First-principles data

When AgLi2Sn (Fm-3m) is measured, a = 6.565 Å (diffraction). According to LDA, AgLi<sub>2</sub>Sn (space group No. 225) has a lattice constant a of 6.306 Å, a density of 6.369 g/cm³, a mean distance to the nearest neighbour of 2.731 Å and a shortest distance between two atoms of 2.731 Å.
At the r2SCAN level, AlB<sub>3</sub>N<sub>2</sub>P<sub>2</sub> (space group No. 8) shows a lattice constant a of 11.28 Å, a lattice constant b of 3.045 Å, a lattice constant c of 5.299 Å, a density of 3.074 g/cm³, a mean distance to the nearest neighbour of 1.749 Å and a β of the conventional cell of 117.5 °.
In the lab, HfO2 (phase not stated) shows a density of 10.108 g/cm³ (X-ray diffraction). According to PBEsol, hafnium(IV) oxide (space group No. 29) has a lattice constant a of 5.228 Å, a lattice constant b of 5.017 Å, a lattice constant c of 5.041 Å, a density of 10.57 g/cm³, a mean distance to the nearest neighbour of 2.059 Å and a shortest distance between two atoms of 2.030 Å.
At the PBE level, Cs substituting for K in K2PtF6 (space group P-3m1) (1 in 12) shows a lattice constant a of 5.944 Å, a lattice constant c of 4.813 Å, a mean distance from the doped site to its 12 nearest neighbours of 3.086 Å and a change in volume per atom of 2.837 %.
At the r2SCAN level, ScNbO4 (space group I-4m2) shows a lattice constant a of 3.937 Å, a lattice constant c of 10.22 Å, a density of 4.230 g/cm³, a mean distance to the nearest neighbour of 1.992 Å and a mean distance from Nb to its 6 nearest neighbours of 1.986 Å.
According to PBEsol, ordered Zn<sub>0.5</sub>Cd<sub>0.5</sub>F<sub>2</sub> (space group No. 65) has a lattice constant a of 6.966 Å, a lattice constant b of 7.012 Å, a lattice constant c of 3.304 Å, a density of 5.222 g/cm³, a mean distance to the nearest neighbour of 2.064 Å and a mean distance from Zn to its 6 nearest neighbours of 2.057 Å.
According to PBEsol, a Se-on-P substitution in AlInPSb (space group No. 160) (1 of 7 replaced) has a lattice constant a of 4.261 Å, a lattice constant c of 20.99 Å, a mean distance from the doped site to its 4 nearest neighbours of 2.715 Å and a change in volume per atom of 1.867 %.
At the PBE level, As<sub>5</sub>In<sub>6</sub>P (space group No. 156) shows a lattice constant a of 4.328 Å and a lattice constant c of 21.36 Å.